Computed values

In experiments on PuC (NaCl type, Fm-3m), the ordered moment is 0.8 μB (for Pu). According to r²SCAN, plutonium monocarbide (PuC) [#139] has a site magnetic moment (max.) of 3.86 μB, a saturation magnetisation μ_0M_s of 1.52 T, a magnitude of the spin polarization at the Fermi level of 73 % and an energy gain of the FM state over the most stable alternative spin configuration of 40 meV per magnetic atom.

According to r2SCAN+rVV10, LiFeSe2 [R3m] has a site magnetic moment (max.) of 3.49 μB, a saturation magnetisation μ_0M_s of 0.00 T and an energy gain of the FM state over the most stable alternative spin configuration of -252 meV per magnetic atom.

At the r²SCAN level, CoBeSi (cobalt beryllium silicide) [#44] shows a site magnetic moment (max.) of 0.60 μB, a saturation magnetisation μ_0M_s of 0.00 T, a magnitude of the spin polarization at the Fermi level of 0.0 % and an energy gain of the FM state over the most stable alternative spin configuration of -7 meV per magnetic atom.

According to r2SCAN+U, Ac2NiPdO6 [C2/m] has a site magnetic moment (max.) of 1.61 μB, a saturation magnetisation μ_0M_s of 0.00 T and an energy gain of the FM state over the most stable alternative spin configuration of -41 meV per magnetic atom.

At the r2SCAN+rVV10 level, RuP₂O₇ [#4] shows a site magnetic moment (max.) of 1.12 μB, a saturation magnetisation μ_0M_s of 0.00 T and an energy gain of the FM state over the most stable alternative spin configuration of -16 meV per magnetic atom.

According to r2SCAN+rVV10, RuReCl6 [Pnnm] has a site magnetic moment (max.) of 1.58 μB, a saturation magnetisation μ_0M_s of 0.00 T and an energy gain of the FM state over the most stable alternative spin configuration of -109 meV per magnetic atom.

At the r2SCAN+rVV10 level, Fe₂CoIr intermetallic [#123] shows a site magnetic moment (max.) of 3.24 μB, a saturation magnetisation μ_0M_s of 2.14 T, a magnitude of the spin polarization at the Fermi level of 63 % and an energy gain of the FM state over the most stable alternative spin configuration of 16 meV per magnetic atom.

At the r2SCAN+rVV10 level, Gd₂FeI₂ (gadolinium iron iodide) [#166] (remark: the magnetic order is undecided) shows a site magnetic moment (max.) of 7.35 μB, a saturation magnetisation μ_0M_s of 0.00 T, a magnitude of the spin polarization at the Fermi level of 0.0 % and an energy gain of the FM state over the most stable alternative spin configuration of -225 meV per magnetic atom.

At the r2SCAN+U level, Bi₂CoFeO₆ (bismuth cobalt iron oxide) [#99] shows a site magnetic moment (max.) of 3.70 μB, a saturation magnetisation μ_0M_s of 0.00 T and an energy gain of the FM state over the most stable alternative spin configuration of -146 meV per magnetic atom.

At the r²SCAN level, FeIrAs₄ (iron iridium arsenide) [#10] (remark: the magnetic order is undecided) shows a site magnetic moment (max.) of 0.92 μB, a saturation magnetisation μ_0M_s of 0.00 T, a magnitude of the spin polarization at the Fermi level of 0.0 % and an energy gain of the FM state over the most stable alternative spin configuration of 0.0 meV per magnetic atom.

In the lab, CeCuGe (P63/mmc) shows an ordered moment of 1.11 μB (for Ce, 1.5 K, neutron powder diffraction) and a saturation moment per atom of 0.4 μB (powder, 4.2 K, magnetization to 35 T extrapolated to zero field). At the GGA-PBE level, CeCuGe [P63/mmc] shows a site magnetic moment (max.) of 0.76 μB, a saturation magnetisation μ_0M_s of 0.18 T, a magnitude of the spin polarization at the Fermi level of 92 % and an energy gain of the FM state over the most stable alternative spin configuration of 18 meV per magnetic atom.

According to r2SCAN+U, ZnFeGe₂O₆ [#15] has a site magnetic moment (max.) of 3.48 μB, a saturation magnetisation μ_0M_s of 0.00 T and an energy gain of the FM state over the most stable alternative spin configuration of -2 meV per magnetic atom.

According to r2SCAN+U, CrV₇O₈ (chromium vanadium oxide) [#12] has a site magnetic moment (max.) of 3.13 μB, a saturation magnetisation μ_0M_s of 0.00 T and an energy gain of the FM state over the most stable alternative spin configuration of -294 meV per magnetic atom.

At the GGA-PBE level, Ti₅ZnIn₃ intermetallic [#193] shows a site magnetic moment (max.) of 0.40 μB, a saturation magnetisation μ_0M_s of 0.00 T, a magnitude of the spin polarization at the Fermi level of 0.0 % and an energy gain of the FM state over the most stable alternative spin configuration of -4 meV per magnetic atom.

According to r²SCAN, Eu3(PO4)2 [R-3m] has a site magnetic moment (max.) of 6.82 μB, a saturation magnetisation μ_0M_s of 1.48 T and an energy gain of the FM state over the most stable alternative spin configuration of 2 meV per magnetic atom.

According to r2SCAN+rVV10, copper(III) fluoride (CuF₃) [#148] (remark: the magnetic order is undecided) has a site magnetic moment (max.) of 1.20 μB, a saturation magnetisation μ_0M_s of 0.49 T and an energy gain of the FM state over the most stable alternative spin configuration of 0.0 meV per magnetic atom.